Simulation summary

trigonal ordered Cs0.5K0.5H in P3m1 / r2SCAN+rVV10 / D_calc 2.33 g/cm3 / decomposition energy (negative if stable) 89 meV per atom / cohesion energy 1.81 eV/atom
cubic perovskite caesium magnesium chloride / r2SCAN+rVV10 / calculated band gap 5.03 eV; vs observed: CsMgCl3 (P63/mmc): band gap = 8.5 eV
monoclinic zinc aluminum sulfide in Pc / DD-RSH-CAM with spin-orbit coupling / calculated band gap 5.23 eV; vs observed: ZnAl2S4 (layered hexagonal): band gap = 4.36 eV
hexagonal TaBe2 in P6/mmm / DFT (r2SCAN) / D_calc 9.70 g/cm3 / decomposition energy (negative if stable) 21 meV per atom / cohesion energy 5.41 eV/atom / total DOS at the Fermi energy 0.30 per eV per atom; vs observed: TaBe2 (Fd-3m): density = 9.79 g/cm³ (powder, pycnometry)
Hg2SnSe4 in I-4 / r2SCAN+rVV10 / shear modulus G 16 GPa / E-modulus 41 GPa
Cs4Pb9 in I4mm / DFT (r2SCAN) / formation enthalpy -0.32 eV/atom
tetragonal ordered Cs0.5Li0.5MnAs in P4/nmm / r2SCAN+rVV10 / net magnetic moment μ 0.00 Bohr magnetons per atom
hexagonal RbYbPt8 in P6/mmm / DFT (r2SCAN) / maximum on-site magnetic moment 0.40 μ_B / μ_0M_s 0.00 T / magnitude of the spin polarization at the Fermi level 0.0 % / energy change from FM to the most stable non-FM ordering -10 meV per magnetic atom